DFT results

Cs2MnBr2Cl4 (space group I4/mmm); r²SCAN+U+rVV10; highest magnetic moment on any atom 3.27 μ_B; saturation magnetization 0.00 T; energy by which FM order is favored over the best competing order -4 meV per magnetic atom
full-Heusler TiMnRh2; DFT-PBE; highest magnetic moment on any atom 3.75 μ_B; saturation magnetization 0.96 T; modulus of the electron spin polarization P(EF) 30 %; energy by which FM order is favored over the best competing order 38 meV per magnetic atom
α-TiCl3 (space group R-3); r²SCAN+rVV10 (remark: the magnetic order is undecided); highest magnetic moment on any atom 0.80 μ_B; saturation magnetization 0.12 T; energy by which FM order is favored over the best competing order 1 meV per magnetic atom
manganese phosphide (space group P63/mmc); DFT-r2SCAN; highest magnetic moment on any atom 3.02 μ_B; saturation magnetization 0.00 T; modulus of the electron spin polarization P(EF) 0.0 %; energy by which FM order is favored over the best competing order -36.6 meV per magnetic atom; vs expt.: MnP (Pnma): ordered moment 1.29 μB (for Mn, roughly, in the ferromagnetic phase), net moment 0.645 μB/atom (roughly, in the ferromagnetic phase, which becomes helical below 50 K)